Simulation summary

PBE gives FeBiI [#31] a net magnetic moment μ of 0.56 Bohr magnetons per atom.
HSEsol gives Ba2RuSnO6 [P4/mmm] (+1% biaxial strain in the (001) plane) (remark: doubtful) a net magnetic moment μ of 0.21 Bohr magnetons per atom.
r2SCAN predicts that half-Heusler NiMnSb has a net magnetic moment μ of 1.35 Bohr magnetons per atom. In the lab, it shows a saturation moment per atom of 1.33 μB (C1_b half-Heusler).
PBE gives FeMnO2 [C2/m] a net magnetic moment μ of 0.00 Bohr magnetons per atom.
PBE gives NiFe [#221] a net magnetic moment μ of 1.77 Bohr magnetons per atom. In the lab, Fe0.5Ni0.5 (alloy, Fm-3m) shows a saturation moment per atom of 1.69 μB (experimental value quoted from Swartzendruber et al.).
PBE gives ordered FeCuIn₀.₅Al₀.₅ [#187] (at 10 GPa) a net magnetic moment μ of 0.70 Bohr magnetons per atom.
RPBE+SOC predicts that PtFe [Pm-3m] (on the lattice of CoFe) has a net magnetic moment μ of 1.44 Bohr magnetons per atom. Experimentally, unstrained PtFe (P4/mmm) has a saturation moment per atom of 1.7 μB (magnetization).
PBE+U predicts that Na2Cr2O3F2 [C2/m] has a net magnetic moment μ of 0.67 Bohr magnetons per atom.
PBEsol predicts that Sn₂FeNbO₆ [#123] has a net magnetic moment μ of 0.27 Bohr magnetons per atom.
PBE gives Ta₂Co₅Ga₂Ge₃ [#63] a net magnetic moment μ of 0.00 Bohr magnetons per atom.
PBE+U gives EuCo₉In₂ [#127] a net magnetic moment μ of 0.48 Bohr magnetons per atom.
PBE+U predicts that Sr11Gd3In3As12 [R3] has a net magnetic moment μ of 0.24 Bohr magnetons per atom.
revPBE predicts that SrBaRhO₄ [#107] (+2.4% biaxial strain in the (001) plane) (remark: doubtful) has a net magnetic moment μ of 0.11 Bohr magnetons per atom.
PBEsol predicts that MnFeNi₂ [#47] (+1.5% biaxial strain in the (010) plane) has a net magnetic moment μ of 0.00 Bohr magnetons per atom.
PBEsol predicts that La₂TiMnS₆ [#225] has a net magnetic moment μ of 0.28 Bohr magnetons per atom.
PBE+U gives SrVGeO₅ [#15] a net magnetic moment μ of 0.12 Bohr magnetons per atom.